DFT results

AlB2N3 [I-4m2, No. 119] by MACE-MPA-0 (machine-learned potential) -> volume 7.4 Å³/atom
YScN2 [P4/mmm] by r2SCAN+rVV10 -> volume 13.1 Å³/atom
Au2SO4 [Fddd, No. 70] by MACE-MPA-0+D3(BJ) (machine-learned potential) -> volume 16.8 Å³/atom
SnSi2O6 [C222, No. 21] by GGA-PBEsol -> volume 16.3 Å³/atom
Lu3AlO6 [Cm, No. 8] by GGA-PBEsol -> volume 13.2 Å³/atom
Ba2SrTi3O9 [Cmmm, No. 65] by r²SCAN -> volume 12.5 Å³/atom
zinc-blende InP [F-43m] by MACE-MPA-0 (machine-learned potential) -> volume 26.7 Å³/atom [expt.: volume = 25.41 Å³/atom (diffraction)]
InGa2Al2Sb5 [Cm, No. 8] by DFT-LDA -> volume 29.1 Å³/atom